Simulation summary

YRh2 in Fd-3m, neutral point defect V_Y, supercell of 24 atoms, under rhodium-rich conditions; PBEsol; defect formation energy 1.14 eV
cubic perovskite CsMgF3, point defect In_Mg, dopant: In, 12.5%; PBEsol; cell spin magnetic moment 1 μ_B; largest local magnetic moment (spin contribution) 0.330 μ_B
Mg2ZnSi2(001) surface in P2/c, 13.3 Å thick layer; r²SCAN; work function φ 3.73 eV
Sn in P63/mmc; PW91; electronic density of states near the Fermi level (within about 0.4 eV) 0.094 states/eV per atom
Zr2V2S3Se5, two-dimensional crystal; PET-OMat-S (machine-learned potential); formation energy -1.06 eV atom⁻¹
Sb2AsS2 in C2/m; PBEsol; length of lattice vector a 10.63 angstrom; b-axis lattice constant 3.957 angstrom; lattice constant c 12.14 angstrom; mass per unit volume 5.468 g/cm³; mean NN distance 2.486 angstrom; β (conventional cell) 114.4 deg [experiment: density 5.21 g/cm³ (pääkkönenite, calculated from X-ray cell)]
Hg3Zn2Se2Te3 in R3m, (11-20) surface, 6.7 Å film; PBE; surface energy γ 0.13 J m⁻²
corundum (Al2O3); r²SCAN; volume 8.5 A^3/atom [experiment: volume 8.50 Å³/atom (diffraction)]
Mo4S3Se3Te2 in Pm, neutral Se vacancy (site 2 of 3), 24-atom cell; r2SCAN+D3(BJ); average nearest-neighbor outward relaxation at the defect site -0.055 angstrom; maximum host-atom displacement 0.067 angstrom
Pd2Si in P31m, neutral point defect H_i, 27-site supercell; LDA; electronic density of states near the Fermi level (within about 0.4 eV) 0.165 states/eV per atom
hcp Cd in P63/mmc, (10-11) surface, 14.3 Å film; PBE (remark: doubtful: the cells may differ in a second way, such as a distortion that only some of them made, so their differences needn't come from the stated change); electronic density of states near the Fermi level (within about 0.2 eV) 0.315 states/eV per atom
ZnPbNP in P3m1; PBEsol; volume 18.8 A^3/atom